Computed values

KScTi2O6 in Fm-3m / LDA / E_f -3.02 eV/atom
plumbous bromide in Cmce, biaxially strained by -1% in the (001) plane / HSE06 / computed lowest direct band-gap energy E_dir 3.292 eV [lab value: unstrained PbBr2 (Pnma): optical gap = 3.93 eV (8 K, two-photon excitation spectroscopy)]
Ge3Si3N8 in Pm, -0.75% biaxial strain in the (100) plane / PBE / total energy per atom referenced to zero strain 1.578 meV atom⁻¹ / average in-plane stress (σxx + σyy)/2 (tensile > 0) -2.837 GPa
TiMoN in R3m / SevenNet-0 (machine-learned potential) (remark: without LO-TO splitting) / highest phonon wavenumber at q = 0 (without LO–TO splitting) 628 cm⁻¹